When Al$_6$CoGe$_2$ in P$\bar{6}$2m is calculated with HISS, the computed band gap is 0.00 eV.
We ran HISS on the (11-20) surface of In4P2AsSb in P3m1 (8.6 Å film) and found that its computed band gap is 1.92 eV.
When Ca$_2$ClN(11$\bar{2}$0) in P6$_3$/mmc (film 7.2 angstroms in thickness) is calculated with r²SCAN+D3(BJ) (remark: doubtful: the result may owe much to the strain of another method's geometry), the computed band gap is 1.79 eV.
When Ba$_2$O$_2$S$_2$Si(010) in P2$_1$/m (film 6.1 angstroms in thickness) is calculated with HSE06, the computed band gap is 4.23 eV.
When CuInO$_3$(11$\bar{2}$0) in R3m (film 5.1 angstroms in thickness) is calculated with HSE06, the computed band gap is 1.44 eV.
We ran HSE12 on AsF$_6$K(001) in C2/m (film 8.4 angstroms in thickness) and found that its computed band gap is 9.26 eV.
When HfInNb(110) in I4mm (film 22.6 angstroms in thickness) is calculated with HSE06, the computed band gap is 0.00 eV.
When CuGa$_4$Ni$_2$Y in R$\bar{3}$m is calculated with HSEsol, the computed band gap is 0.00 eV.
We ran PBEsol on Al$_3$Fe$_2$Ni$_3$ in Amm2 and found that its computed band gap is 0.00 eV.
When O$_6$Pb$_2$RuSr(001) in P2$_1$/c (film 12.4 angstroms in thickness) is calculated with vdW-DF-cx, the computed band gap is 0.00 eV.
We ran HSE06 on Au$_2$PdSn$_4$(010) in C2/m (film 8.3 angstroms in thickness) and found that its computed band gap is 0.00 eV.
We ran EV93 on AuCoO2 in R-3m and found that its computed band gap is 0.29 eV.
When AcBiCsKTe$_4$ in P2/m is calculated with LDA, the computed band gap is 1.13 eV.
We ran r²SCAN+SOC on YScIrZn in F-43m and found that its computed band gap is 0.00 eV.
We ran r2SCAN on GaTiZnZr in F222 and found that its computed band gap is 0.00 eV.
We ran HSE06 on the (100) surface of LaNi2BiAs in P4/nmm (8.8 Å film) and found that its computed band gap is 0.00 eV.
When La$_2$O$_2$Sb(101) in I4/mmm (film 7.7 angstroms in thickness) is calculated with HSE06, the computed band gap is 0.00 eV. In the lab, La2O2Sb (anti-ThCr2Si2 type tetragonal, I4/mmm) shows a band gap of 0.17 eV (film, optical absorption).
We ran r2SCAN on DyCu2Si2 in I4/mmm, no. 139 and found that its computed band gap is 0.00 eV.
When Cr$_2$GaSe$_8$V$_2$(110) in Imm2 (film 10.1 angstroms in thickness) is calculated with PBEsol+DMFT, the computed band gap is 0.00 eV.
We ran vdW-DF-cx on PdSe in P4$_2$/m and found that its computed band gap is 0.00 eV. As measured, it has a band gap of 0.2 eV (thermal gap).
We ran HSE06 on HfZrTaNbSn2 in C2 and found that its computed band gap is 0.00 eV.
We ran HSE06 on BiCuSr(11$\bar{2}$0) in P$\bar{6}$m2 (film 9.1 angstroms in thickness) and found that its computed band gap is 0.38 eV.
When Cd$_2$Hg$_2$SSe$_3$(11$\bar{2}$0) in P3m1 (film 10.7 angstroms in thickness) is calculated with HISS, the computed band gap is 2.03 eV.
When Ag$_2$HgSe$_3$SiTe in Cm is calculated with vdW-DF2, the computed band gap is 0.00 eV.